[r2SCAN] hexagonal Al3 Mn1 Nb1 Sc1 (P6₃mc): K_0 = 114 GPa
[r2SCAN+rVV10] hexagonal actinium bromide (P6₃/m): K_0 = 30 GPa
[r2SCAN] tetragonal Cu3 La4 Li1 O4 Se4 (P4̄2m): K_0 = 78 GPa
[r2SCAN] orthorhombic O14 Os3 Sn4 (Pnnm): K_0 = 234 GPa
[r2SCAN] trigonal O7 Ti6 (P3₁21): K_0 = 213 GPa
[r2SCAN] orthorhombic B1 C7 Li1 (Pmmm): K_0 = 136 GPa
[r2SCAN] ZrMnGe (P-62m): K_0 = 119 GPa
[r2SCAN] cubic Ge1 Pa1 (Fm3̄m): K_0 = 112 GPa
[r2SCAN+rVV10] triclinic antimony thiophosphate (P1̄): K_0 = 16 GPa
[r2SCAN+rVV10] tetragonal Ga1 In1 S4 Zn1 (I4̄): K_0 = 49 GPa
[r2SCAN] trigonal Ta1 Ti5 W3 (P31m): K_0 = 174 GPa
[r2SCAN+rVV10] orthorhombic Cd31 Rh1 Se8 Te24 (Cmm2): K_0 = 45 GPa
[r2SCAN] tetragonal Ga2 Mo1 O6 (P4₂/mnm): K_0 = 220 GPa
[r2SCAN+U] CrMoO4 (P-421m): K_0 = 234 GPa
[r2SCAN] CaYSi2Te6 (R3): K_0 = 20 GPa
[r2SCAN+rVV10] Ba2Ir3Ge3 (P63/mcm): K_0 = 85 GPa
[LDA] tetragonal Ga1 N2 Th2 (P4/nmm): K_0 = 172 GPa
[r2SCAN] monoclinic Na1 O3 Os1 (P2₁/m): K_0 = 120 GPa; vs lab value: Na1 O3 Os1 (orthorhombic perovskite, Pnma): bulk modulus 152 GPa (synchrotron XRD compression to 41 GPa)
[r2SCAN] BiScTiO6 (I4): K_0 = 90 GPa
[r2SCAN+rVV10] SrLaY2NiBi3S (R3m): K_0 = 59 GPa
[r2SCAN+rVV10] ScSbO3 (R-3): K_0 = 40 GPa
[r2SCAN] orthorhombic diniobium carbide (Pbcn): K_0 = 248 GPa
[r2SCAN] monoclinic As6 Pd2 Rh1 (P2₁/c): K_0 = 129 GPa
[r2SCAN+rVV10] monoclinic Hf1 S6 Zn4 (P2/m): K_0 = 36 GPa
[r2SCAN] orthorhombic Hg1 In1 K3 S4 (P2₁2₁2₁): K_0 = 20 GPa
[r2SCAN+rVV10] rhombohedral Na2 Pb2 Se2 Te1 (R3̄m): K_0 = 40 GPa
[r2SCAN] LiCu3ZnSi2S7 (Cc): K_0 = 73 GPa
[r2SCAN] TbScPd (I41/amd): K_0 = 82 GPa
[r2SCAN+rVV10] trigonal Cu4 Ir8 Te15 (P3m1): K_0 = 62 GPa
[r2SCAN+rVV10] triclinic Cl1 Gd1 I8 O23 Sn1 (P1): K_0 = 35 GPa
[r2SCAN+U] monoclinic Ni24 O30 V1 Zn5 (C2/m): K_0 = 208 GPa
[r2SCAN] orthorhombic yttrium(III) selenide (Fddd): K_0 = 44 GPa